Computed values

- HfYAs (space group P4/nmm): DFT (PBEsol) V/N 21.3 Å³ per atom
- ZnLiNaSe2 (space group P3m1): r2SCAN meta-GGA V/N 20.9 Å³ per atom
- FeHf5S6 (space group P-31m): PET-OMat-S (machine-learned potential) (remark: not the ground state) V/N 16.6 Å³ per atom
- AlZnLa (space group Ima2): DFT (PBEsol) V/N 22.2 Å³ per atom
- LaBa2SbO6 (space group R-3): r2SCAN meta-GGA V/N 16.2 Å³ per atom
- L12 Pd3Sn (space group Pm-3m): r2SCAN meta-GGA V/N 16.0 Å³ per atom [experiment: volume 15.61 Å³/atom (diffraction)]
- InGe2Te3 (space group P-3m1): r2SCAN meta-GGA V/N 27.7 Å³ per atom
- Zn3La2Sr (space group P4/mmm): r2SCAN meta-GGA V/N 27.4 Å³ per atom
- GePTe3 (space group R-3): vdW-DF3-opt2 V/N 28.6 Å³ per atom
- IrCo2GeSi2 (space group P4mm): HSE06 hybrid DFT V/N 11.7 Å³ per atom
- AlNiRuMo (space group F-43m): HISS (remark: doubtful) V/N 13.5 Å³ per atom
- SnMg2Te2Se2 (space group P2), under 6 GPa pressure: r2SCAN meta-GGA V/N 27.4 Å³ per atom